DFT results

With HSE06 hybrid DFT, we obtain for GdOF in P4/nmm a calculated band gap of 3.8 eV.
Experiment gives Nb3Au (Pm-3n) a volume of 17.73 Å³/atom (diffraction). Calculations on Nb$_3$Au in Cmmm with r2SCAN meta-GGA yield a volume of 18 Å³ per atom.